DFT results

According to DFT (r2SCAN), C<sub>3</sub>Ga<sub>2</sub>Ti<sub>5</sub> (space group R-3m) has a volume of 12.9 Å³ per atom. According to DFT (r2SCAN), Sc₂RuCu (space group P4/mmm) has a volume of 16.7 Å³ per atom. At the hybrid DFT (HSE06) level, AcNaS<sub>2</sub> (space group I4<sub>1</sub>/amd) shows a volume of 27.9 Å³ per atom. At the DFT (r2SCAN) level, NiS<sub>4</sub>V<sub>2</sub> (space group C2/m) shows a volume of 16.1 Å³ per atom. At the r²SCAN+U level, Sr3Fe2O5 (space group Immm) shows a volume of 14.6 Å³ per atom. At the hybrid DFT (HSE06) level, MgGaAlTe4 (space group I-4) shows a volume of 32.7 Å³ per atom. According to DFT (r2SCAN), MgAl2S4 (space group Fd-3m) has a volume of 18.9 Å³ per atom. As measured, MgAl2S4 (Pnma) has a volume of 19.10 Å³/atom (diffraction). At the DFT (r2SCAN) level, Ga<sub>2</sub>GeN<sub>4</sub>Zn (space group I-42m) shows a volume of 11.4 Å³ per atom. According to r²SCAN+rVV10, Ba<sub>2</sub>S<sub>3</sub>Zn (space group Pnma) has a volume of 26.4 Å³ per atom. Experimentally, it has a volume of 26.74 Å³/atom (diffraction). At the DFT (r2SCAN) level, BiC<sub>3</sub>Ti<sub>4</sub> (space group R-3m) shows a volume of 13.1 Å³ per atom. At the DFT (r2SCAN) level, Zr4FePt (space group I422) shows a volume of 19.9 Å³ per atom. At the DFT (r2SCAN) level, In2Zr3Te6 (space group C2/m) shows a volume of 31.7 Å³ per atom. According to hybrid DFT (HSE06), BiLa<sub>3</sub>O<sub>6</sub> (space group Ibca) has a volume of 17.9 Å³ per atom. According to DFT (r2SCAN), L12 Ir<sub>3</sub>Zr has a volume of 15.5 Å³ per atom. When it is measured, the volume is 15.33 Å³/atom (diffraction). According to hybrid DFT (HSE06), Sc2SeS2 (space group Fddd) has a volume of 22.3 Å³ per atom. At the r²SCAN+rVV10 level, Au<sub>5</sub>Sr<sub>7</sub> (space group C2/m) shows a volume of 34.2 Å³ per atom. At the r²SCAN+rVV10 level, Ag<sub>2</sub>Se<sub>4</sub>W (space group I-42m) shows a volume of 26.6 Å³ per atom. At the r²SCAN+rVV10 level, BeMoRu (space group Pnma) shows a volume of 12.2 Å³ per atom. According to DFT (r2SCAN), NdNiPt<sub>2</sub>Si (space group P4mm) has a volume of 17.0 Å³ per atom. At the DFT (r2SCAN) level, bismuth metasilicate (space group Cmc2<sub>1</sub>) shows a volume of 14.0 Å³ per atom. According to DFT (r2SCAN), Ti2PbC (space group P63/mmc) has a volume of 15.6 Å³ per atom. At the hybrid DFT (HSE06) level, Li<sub>7</sub>O<sub>6</sub>Ta (space group R3) shows a volume of 9.1 Å³ per atom. According to DFT (r2SCAN), Sc3ReO (space group C2/m) has a volume of 16.2 Å³ per atom. At the HSE06+D3 level, CdI2-type silicon disulfide shows a volume of 17.2 Å³ per atom. Experiment gives SiS2 (I-42d) a volume of 21.34 Å³/atom (diffraction).